When intermetallic MnNi2Ga in P4/mmm, No. 123 (constrained to the MnIr2Ga lattice) is calculated with DFT-r2SCAN, the lowest optical phonon frequency at Γ (imaginary shown as negative) is 96.68 1/cm.
When NaAgNb6O16 in C2 is calculated with DFT-PBEsol, the V/N is 12.3 Å3/atom.
We ran r2SCAN+SOC on intermetallic AgCu4In in F-43m, No. 216 and found that its DOS near EF (about ±0.2 eV) is 0.363 states/eV per atom.
We ran DFT (LDA) on CaZn3Se4 (calcium zinc selenide) in P-43m, No. 215 and found that its calculated band gap is 1.46 eV.
When Ca4YScTe6 (calcium yttrium scandium telluride) in C2/m, No. 12 is calculated with DFT (LDA), the DOS near EF (about ±0.4 eV) is 0.465 states/eV per atom.
When ZnMg2BN3 in P63/mmc, No. 194 is calculated with mTASK, the hole effective mass mh* harmonically averaged over directions is 0.460 m₀.
We ran DFT-HSE06 on Cu2SiS2Te in Imm2 and found that its calculated band gap is 1.58 eV.
We ran HISS on intermetallic RhZnCu4 in F-43m, No. 216 (remark: without LO-TO splitting) and found that its highest phonon wavenumber at q = 0 (without LO–TO splitting) is 377 1/cm.
When intermetallic WMn2 in Fd-3m, No. 227 is calculated with optB86b-vdW, the calculated band gap is 0.00 eV.
We ran PET-OMAD-S (machine-learned potential) on intermetallic MgScCu2 in Fm-3m, No. 225 and found that its polycrystalline P-wave velocity is 5.095 km s⁻¹, its transverse sound velocity vt of the polycrystalline aggregate is 2.750 km s⁻¹ and its θD^el is 365.2 K.
We ran DFT-PBEsol on SrPd4O8 (strontium palladium oxide) in R-3m, No. 166 and found that its ΔHf is -0.80 eV atom⁻¹.
We ran DFT (LDA) on SrGa2Ge2 (strontium gallium germanide) in P-3m1, No. 164 and found that its V/N is 22.1 Å3/atom.
When intermetallic Mg3Ca in Fm-3m, No. 225 (constrained to the Mg3La lattice) is calculated with DFT-r2SCAN, the bulk resistivity at room temperature is 12.7 μΩ·cm.
We ran DFT-HSE06 on BaPt2Sn2 in I4/mmm and found that its lowest optical phonon frequency at Γ (imaginary shown as negative) is -52.22 1/cm.
We ran DFT-r2SCAN on intermetallic AgTi4 in I4/mmm, No. 139 ([100], [001] shear strain component = +4.5%) (remark: without LO-TO splitting) and found that its highest phonon wavenumber at q = 0 (without LO–TO splitting) is 254 1/cm.
We ran r2SCAN+D3(BJ) on Pt3SeS5 in P3m1, No. 156 and found that its a is 3.578 Å, its lattice parameter c is 15.39 Å, its density is 8.025 g cm⁻³ and its mean nearest-neighbour (NN) spacing is 2.404 Å.
When AlPd3 in Pm-3m is calculated with HISS, the calculated band gap is 0.00 eV.
When CuAgZnSiS4 in I-4 is calculated with PET-OMAD-S (machine-learned potential), the ΔHf is -0.53 eV atom⁻¹.
We ran mBJ on ScAlO3 (scandium aluminum oxide) in R3c, No. 161 (remark: doubtful) and found that its average electron effective mass is 3.21 m₀.
When InGaBi2O8 in P-1 is calculated with DFT-HSE06, the V/N is 12.5 Å3/atom.
When BaPdAs (barium palladium arsenide) in P-6m2, No. 187 is calculated with r2SCAN-L, the DOS near EF (about ±0.2 eV) is 0.657 states/eV per atom and the avg. Fermi velocity vF is 4.254 10⁵ m/s.
When MAX-phase GaNb2C (-1.2% isotropic strain within the (11-20) plane) is calculated with PET-MAD-S 1.6 (machine-learned potential), the V/N is 14.3 Å3/atom.
When ZnAl2SnO6 (zinc aluminum tin oxide) in P-3m1, No. 164 (+0.8% isotropic strain within the (0001) plane) is calculated with rev-vdW-DF2, the V/N is 11.4 Å3/atom.
We ran DFT-PBEsol on Ca2FeN2 in C2/m (remark: not the ground state) and found that its DOS near EF (about ±0.4 eV) is 0.373 states/eV per atom, its spin polarization near the Fermi level is -1.18 % and its largest atomic spin magnetic moment is 1.448 μB.
When Al4AsSb3 in Pmm2, No. 25 is calculated with DFT-PBEsol, the shear modulus (VRH average) is 31.10 GPa, the polycrystalline Young's modulus (Hill) is 79.03 GPa, the polycrystalline Poisson's ratio ν (Hill average) is 0.271, the calculated Vickers hardness (empirical relation) is 4.696 GPa and the polycrystalline P-wave velocity is 4.887 km s⁻¹.
When intermetallic W4Rh in I4/m, No. 87 is calculated with PET-OMAD-S (machine-learned potential) (remark: without LO-TO splitting), the highest phonon wavenumber at q = 0 (without LO–TO splitting) is 197 1/cm.
When Y2RhGe (yttrium rhodium germanide) in Amm2, No. 38 is calculated with PET-OMAD-S (machine-learned potential) (remark: without LO-TO splitting), the highest phonon wavenumber at q = 0 (without LO–TO splitting) is 211 1/cm.
When intermetallic VWRhPt in Pmmm, No. 47 ([100], [001] shear strain component = +1.5%) is calculated with DFT-r2SCAN, the DOS near EF (about ±0.2 eV) is 0.517 states/eV per atom, the avg. Fermi velocity vF is 5.995 10⁵ m/s, the strain energy per atom is 1.828 meV per atom and the τ is 2.735 GPa.
Experiment gives BaNb2O6 (P21/c) a volume of 13.86 Å³/atom (diffraction). When BaNb2O6 (barium niobium oxide) in C2/m, No. 12 is calculated with DFT-HSE06, the V/N is 15.6 Å3/atom.
We ran PBEsol+D3(BJ) on InB3Sb2As2 in Amm2 (-3% biaxial strain in the (001) plane) and found that its calculated band gap is 0.00 eV.
We ran rMS-RPBEl on FrAuS (francium gold sulfide) in Cmcm, No. 63 and found that its V/N is 43.4 Å3/atom.
Experimentally, Ti3N4 (I-43d) has a bulk modulus of 290 GPa (X-ray P-V equation of state in a diamond anvil cell). When Ti3N4 (titanium nitride) in R-3m, No. 166 is calculated with DFT (LDA), the bulk modulus K is 249 GPa.